(010) β-FeB surface, d_slab = 5.9 Å; GGA-PBE; workfunction 4.9 eV [measured: FeB (Pnma): work function = 3.6 eV]
(0001) hexagonal close-packed Na surface, d_slab = 15.5 Å; GGA-PBEsol; workfunction 3.0 eV [measured: Na (Im-3m): work function = 2.54 eV (quoted from Kawano's 2022 compilation)]
AuS, (10-10) thin film, ~10 Å thick, outermost S replaced by Se; GGA-PBEsol; workfunction 5.4 eV
TaWMoS6, neutral S vacancy (next to 1 Mo and 2 Ta) in a sheet, 27-atom cell; optB88-vdW; workfunction 5.9 eV
Au (space group Fm-3m), (111) surface, 18.8 Å film; GGA-PBEsol; workfunction 5.4 eV [measured: work function = 5.3 eV (single crystal, (111) face)]
GeBiSbTe4, neutral Ge vacancy in a sheet, 28-atom cell; GGA-PBE (remark: doubtful); workfunction 5.3 eV
Mg2Zn, (001) thin film, thickness ≈ 10 Å, indexed as {0001} in the underlying hexagonal cell, Ag substituted for the outermost Mg; GGA-PBE; workfunction 4.3 eV
(10-10) Ta2ZrN3 surface (space group No. 189), d_slab = 13.7 Å; r²SCAN; workfunction 4.8 eV
(100) NbSiAs surface (space group No. 129), d_slab = 7.0 Å; r²SCAN; workfunction 4.5 eV
HfZr3 (space group P-6m2), (11-20) surface, 6.4 Å film; GGA-PBE; workfunction 3.3 eV
(100) TiRuO4 surface (space group No. 65), d_slab = 6.5 Å; GGA-PBEsol; workfunction 5.8 eV
CoSi2, (111) thin film, ~9 Å thick, outermost Si replaced by Cu; GGA-PBEsol; workfunction 4.4 eV
Cu2Al3 (space group P-3m1), (10-10) surface, 10.8 Å film; DFT-LDA; workfunction 4.8 eV
(110) rock-salt TiN surface, d_slab = 10.4 Å; PW91; workfunction 3.2 eV [measured: TiN (Fm-3m): work function = 3.75 eV]
BiSbSTe2 (space group R3m), sheet, 3 layers; DFT-LDA (remark: doubtful); workfunction 4.4 eV
(111) fcc Cu surface, d_slab = 10.3 Å; GGA-PBEsol; workfunction 4.9 eV [measured: work function = 4.76 eV ((111) face, photoelectric)]